Simulation summary

Q: What does r²SCAN give for defect chalcopyrite MnGa2Se4?
A: The bulk elastic modulus is 39 GPa.
As measured, MnGa2Se4 (I-4) has a bulk modulus of 44 GPa (low-pressure tetragonal phase, high-pressure X-ray diffraction).

Task: estimate the r²SCAN result for Al1 Gd2 Ru3 (space group R-3m).
Answer: bulk elastic modulus 137 GPa